TiCl4 (P21/c): calculated and measured properties

Volume. Calculations give 41.49 Å³/atom with PBE, 31.7 Å³/atom with PET-MAD (a learned potential that was trained on r2SCAN), at its own relaxed structure and not DFT's, 28.3 Å³/atom with rVV10, 28.43 Å³/atom with vdW-DF3-opt2, 28.67 Å³/atom with r2SCAN+rVV10, 28.88 Å³/atom with optB88-vdW, 32.26 Å³/atom with r2SCAN0, 32.22 Å³/atom with PET-OMATPES (a learned potential that was trained on r2SCAN), at its own relaxed structure and not DFT's, 25.86 Å³/atom with LDA, 30.61 Å³/atom with r2SCAN-L, 31.76 Å³/atom with r2SCAN, 28.78 Å³/atom with revPBE+D3, 41.22 Å³/atom with PBE0 and 33.98 Å³/atom with PBEsol. Measurements give 29.62 Å³/atom (150 K, diffraction).

Density. Calculations give 2.2 g/cm³ with r2SCAN+rVV10 and 1.96 g/cm³ with r2SCAN+U. Experiment gives 2.06 g/cm³ (solid, below melting point).